Simulation summary

[PBE] LiInTe2 (I-42d), constrained to the LiGaTe2 lattice: me* = 0.21 mₑ
[GW (G0W0@PBE)] H2CdO2 (P3m1): calculated minimum vertical band gap = 3.558 eV
[PBEsol] In2GaSbAs2 (P3m1), -1.6% uniaxial strain along [0001]: unit-cell parameter a = 4.327 Å, lattice constant c = 10.46 Å, mass density = 5.590 g/cm^3, ⟨dNN⟩ = 2.604 Å, shortest As nearest-neighbour distance = 2.583 Å, maximum distance from As to its first-shell neighbors = 2.637 Å
[r²SCAN] ordered TiGe0.5Si1.5 (C222), +0.75% [001] uniaxial strain: unit-cell parameter a = 4.833 Å, unit-cell edge length b = 8.333 Å, lattice constant c = 8.654 Å, mass density = 4.814 g/cm^3, ⟨dNN⟩ = 2.546 Å, shortest Ti nearest-neighbour distance = 2.558 Å
[SCAN] Ga4I7 (R-3m): me* = 0.41 mₑ
[PBEsol] Ag12Sn3Sb (Pmm2), -0.8% uniaxial strain along [001]: D(E) averaged from about 0.4 eV below to about 0.4 eV above EF = 0.258 states/eV per atom, energy difference ΔE with respect to the unstrained lattice = 0.273 meV/atom, stress along the uniaxial loading direction (positive for tension) = -0.587 GPa
[PBE] 2H-BaMnO3 (P63/mmc), at 1.5 GPa (remark: not the ground state): highest spin moment of any atom = 2.803 μB; vs measured: BaMnO3 (P63/mmc) at ambient pressure: ordered moment 1.31 μB (for Mn, 1.7 K, neutron powder diffraction)
[PBE] ordered W0.5Mo0.5S1.5Se0.5, free-standing 2D crystal: unit-cell parameter a = 3.218 Å, unit-cell edge length b = 5.571 Å, ⟨dNN⟩ = 2.435 Å, thickness excluding van der Waals radii = 3.294 Å
[PBE] ordered Cd0.5Zn0.5S (Ima2): energy per atom referenced to the P-4m2 atomic arrangement = 7.305 meV/atom
[PBEsol] In2Ga3Sb5 (Imm2), -1.2% uniaxial strain along [100]: average volume per atom = 30.7 A^3/atom
[PBE] NbZr2O6 (Immm): average volume per atom = 10.9 A^3/atom
[PBE] MgZn2O3 (Imm2) (remark: doubtful): direction-averaged hole mass mh (harmonic mean) = 0.662 mₑ
[r²SCAN] ordered In0.5Ga0.5As0.5Sb0.5 (Pmm2), biaxial ε∥ = +0.75%, (010) plane: unit-cell parameter a = 4.332 Å, unit-cell edge length b = 4.320 Å, lattice constant c = 6.200 Å, mass density = 5.455 g/cm^3, ⟨dNN⟩ = 2.601 Å, shortest In nearest-neighbour distance = 2.660 Å
[LDA] fcc Ru: second-order elastic constant C44 = 286.5 GPa, isotropic Poisson ratio (VRH) = 0.254, longitudinal wave velocity of the polycrystalline aggregate = 7.163 km/s, transverse wave speed cT in a polycrystalline solid = 4.116 km/s, Debye temperature from elastic constants = 575.6 K; vs measured: Ru (P63/mmc): longitudinal speed of sound 6.534 km/s (298 K); Ru (hcp, P63/mmc): Poisson's ratio 0.25 (298 K, annealed), transverse speed of sound 3740 m/s, or 3.74 km/s; Ru (hexagonal, P63/mmc): Debye temperature 600 K (approximate)
[PBE] Al3PAs2 (Imm2): mass density = 3.209 g/cm^3, ⟨dNN⟩ = 2.419 Å, unit-cell parameter a = 3.998 Å, unit-cell edge length b = 11.99 Å, lattice constant c = 5.652 Å, Al-site bond length averaged over the 4 nearest neighbours = 2.448 Å
[PET-OMAD-S+D3(BJ) (machine-learned potential)] SnPtS2Se2 (Pm), biaxial ε∥ = +4.5%, (001) plane: average volume per atom = 20.0 A^3/atom